Computed values

DFT-PBEsol predicts that rubidium silicide (P-62m, No. 189) has an average volume per atom of 44.3 Å3/atom. Experiment gives RbSi (P-43n) a volume of 34.66 Å³/atom (293 K, diffraction).
vdW-DF-cx predicts that Na2LiSb (P63/mmc, No. 194) has a bulk modulus K of 22 GPa.
DFT-PBEsol gives Au3VS3Se (R3m, No. 160) (remark: without LO-TO splitting) a maximum zone-center phonon frequency (no LO-TO splitting) of 367 cm⁻¹.
DFT (r2SCAN) predicts that LuGeBi (Cmcm, No. 63) has an average volume per atom of 24.5 Å3/atom.
DFT (r2SCAN) predicts that Fr2RhF5 (P4/mmm, No. 123) (-3% biaxial strain in the (001) plane) has a largest on-site spin moment of 0.000 μB, an E(ε) − E(0) of 5.685 meV/atom and a mean in-plane stress (negative in compression) of -1.371 GPa.
DFT (r2SCAN) predicts that MgGa2HfO6 (R3) has an average volume per atom of 10.5 Å3/atom.
DFT-PBEsol gives LiMgTlO3 (Imm2, No. 44) a bulk modulus K of 105 GPa.
rev-vdW-DF2 predicts that Sr4PbSe5 (I4/m, No. 87) has a directional harmonic mean hole mass ⟨1/mh*⟩⁻¹ of 0.373 m_0.
hybrid DFT (HSE06) predicts that beta-niobium monohydride has a DOS within ~0.2 eV of EF of 0.203 states/eV per atom and a Fermi velocity averaged over the Fermi surface of 7.668 10⁵ m/s.
DFT-PBEsol gives NaBGeO4 (I-4, No. 82) a lowest q = 0 optical phonon frequency ν_opt (minus sign if imaginary) of 160.6 cm⁻¹, a direction-averaged optical dielectric constant of 2.864, a zero-frequency electronic refractive index (directional average) of 1.692 and an optical anisotropy Δn (ne − no) of 0.004.
hybrid DFT (HSE06) predicts that RhPd (P3m1, No. 156) has an average volume per atom of 14.2 Å3/atom.
MACE-MPA-0 (machine-learned potential) predicts that TiAgGa2 (P4/mmm, No. 123) (on the lattice of ZrAgGa2) has a lowest q = 0 optical phonon frequency ν_opt (minus sign if imaginary) of 61.54 cm⁻¹.